Calculated properties

Se-site As (AsSe) (next to 3 W) in ordered W0.5Mo0.5SeTe (P3m1) (25% As doping) was studied in DFT (r2SCAN) (remark: doubtful: the moment doesn't fit the electron count, so bands are partly filled on this k-mesh), where its net spin moment of the cell equals 0.569 μB and its largest spin moment on one atom equals 0.260 μB. The (0001) surface of SnGe (R-3m) (21.2 Å film, hydrogen-capped) was studied in DFT (r2SCAN), where its electron affinity equals 4.4 eV. Within revPBE+D3(BJ), an atomically thin sheet of 1T-SnS2 (N = 4 layers) (remark: doubtful: differences from other cells or methods may come from unequal k-meshes, smearings or other settings) is found to have a mean electron effective mass of 0.39 m_e. The (100) surface of MgCd4Se2Te3 (I-4m2) (4.5 Å film) was studied in vdW-DF, where its electron affinity equals 3.2 eV. An atomically thin sheet of NbS2 (P63/mmc) (N = 4 layers) was studied in PBE+D3(BJ), where its work function equals 6.1 eV. A (100) slab of AlPO4 (I-4) (5.1 Å thick film) was studied in HSE06@PBE, where its calculated smallest direct gap equals 7.575 eV. Within RPBE, Sn-site Al (AlSn) in ordered Si0.5Sn0.5 (R-3m) (12.5% Al doping) (remark: doubtful) is found to have a density of states within about 0.4 eV of the Fermi level of 0.203 states/eV per atom. Within HSE06@PBE, the (100) surface of β-Ga2O3 (C2/m) (6.0 Å film) is found to have a calculated smallest direct gap of 3.986 eV. Experiment gives bulk Ga2O3 (β, C2/m) a smallest direct gap of 4.9 eV (ARPES). YSi2TaO8 (I-4) was studied in HSE06@PBE, where its calculated band gap equals 5.4 eV. Ga substituting for Si in ZrSiC2 (P63mc) (1 in 8) was studied in DFT-PBEsol, where its calculated widest gap near the Fermi level equals 0.841 eV and its calculated gap between filled and empty levels equals 0.000 eV. A neutral In vacancy (site 4 of 5) in In5P4As (Cm) (30-atom cell, from the pure elements) was studied in DFT (LDA) (remark: doubtful: it includes the strain energy of another functional's geometry), where its formation energy equals 4.6 eV. tetragonal perovskite PbTiO3 was studied in vdW-DF, where its volume equals 15 Å³/atom. In the lab, it shows a volume of 12.63 Å³/atom (diffraction). Ge-site As (AsGe) (site 2 of 5) in ordered Sn0.125Ge0.875 (Amm2) (7.14% As doping) was studied in DFT (r2SCAN), where its density of states within about 0.4 eV of the Fermi level equals 0.151 states/eV per atom. CsKSe3 (Cmc21) was studied in hybrid DFT (HSE06), where its calculated band gap equals 1.7 eV. A (110) slab of cubic SrF2 (Fm-3m) (4.1 Å thick film) was studied in DFT-PBEsol, where its surface energy equals 0.5 J/m2. In the lab, SrF2 (fluorite, Fm-3m) shows a surface energy of 0.42 J/m² (controlled cleavage). Within DFT-PBEsol, an atomically thin sheet of Sc3BiS2Se2Te2 (remark: doubtful) is found to have an ionization energy of 5.7 eV.